C10H4I2O3 (P-1): calculated and measured properties

Volume: calculated: r2SCAN+rVV10 13.17 Å³/atom | experiment: 13.62 Å³/atom (100 K, diffraction)